Computed values

In in P63/mmc
functional: PBEsol+D3(BJ)
remark: doubtful
average Fermi velocity: 11.05 10⁵ m/s

rhombohedral Ge<sub>2</sub>Si<sub>3</sub>C<sub>5</sub> in R3m, Va<sub>C</sub> (q = 0) (site 2 of 5), supercell of 40 atoms
functional: PBEsol
mean outward relaxation of the nearest neighbours around the defect: 0.081 Å
largest displacement magnitude among host-lattice atoms: 0.179 Å

orthorhombic Sn<sub>2</sub>GeSiO<sub>8</sub> in Cmm2
functional: HSE06@PBE
calculated band gap: 3.31 eV

rhombohedral Bi<sub>2</sub>Te<sub>2</sub>S in R-3m, isolated sheet, 2L
functional: PET-OMAD-S+D3(BJ) (machine-learned potential)
remark: without LO-TO splitting
highest phonon wavenumber at q = 0 (without LO–TO splitting): 260 cm-1

quartz-type GaPO<sub>4</sub>
functional: r2SCAN
lattice parameter a: 4.905 Å
lattice constant c: 11.08 Å
density: 3.553 g/cc
mean NN distance: 1.582 Å
mean nearest-neighbour (NN) distance of phosphorus for a coordination number of 4: 1.535 Å
experimental value: a = 4.873, c = 11.032 Å (173 K, diffraction), density 3.567 g/cm³ (trigonal)

trigonal AlGa<sub>5</sub>N<sub>6</sub> in P3m1, P<sub>N</sub> (site 1 of 6), substitution level 1/24
functional: PBEsol
calculated width of the largest electronic gap close to E<sub>F</sub>: 1.229 eV
calculated E<sub>LUMO</sub> − E<sub>HOMO</sub>: 1.229 eV

monoclinic In<sub>2</sub>SeS in Cm, isolated sheet, 2L
functional: revPBE+D3(BJ)
remark: doubtful
electron affinity χ: 4.28 eV

Zr2Si in I4/mcm, (101) surface, 10.3 Å film
functional: RPBE
remark: doubtful: it includes the strain energy of another functional's geometry
surface energy: 1.81 J/m^2

tetragonal CuBiSeO in P4/nmm, (100) slab, 7.8 Å slab
functional: r2SCAN
calculated band gap: 0.72 eV
experimental value: bulk CuBiSeO (P4/nmm): band gap 0.82 eV (powder, infrared diffuse reflectance)

hexagonal WP in P-6m2, (11-20) slab, 9.6 Å slab
functional: revPBE
DOS within ~0.2 eV of E<sub>F</sub>: 0.716 states/eV per atom

rhombohedral SnPbS<sub>2</sub> in R-3m, (11-20) slab, 6.3 Å slab
functional: LDA
calculated band gap: 0.00 eV
experimental value: bulk SnPbS2 (Pnma): optical gap 1.05 eV

cubic Ga<sub>4</sub>Sb<sub>3</sub>As in P-43m
functional: LDA
density: 5.668 g/cc
mean NN distance: 2.531 Å
lattice parameter a: 5.950 Å
mean nearest-neighbour (NN) distance of antimony for a coordination number of 4: 2.609 Å
mean nearest-neighbour (NN) distance of arsenic for a coordination number of 4: 2.483 Å

trigonal In<sub>6</sub>Te<sub>3</sub>Se<sub>2</sub>S in P3m1
functional: PBE+D3(BJ)
C33: 34.45 GPa
C44: 10.60 GPa
Poisson's ratio (Voigt–Reuss–Hill average): 0.270

trigonal AlGaAs<sub>2</sub> in P3m1, H<sub>i</sub> (q = 0), supercell of 36 atoms
functional: PBEsol
remark: doubtful
calculated width of the largest electronic gap close to E<sub>F</sub>: 0.621 eV

monoclinic ZrHfO<sub>4</sub> in P2<sub>1</sub>, (001) slab, 10.4 Å slab
functional: PBE0@PBE
electron affinity χ: 0.96 eV

Hf4TiC5 in R-3m, neutral C vacancy (site 2 of 3), 40-atom cell, from the pure elements
functional: PET-MAD-S 1.6 (machine-learned potential)
energy of formation: 1.47 eV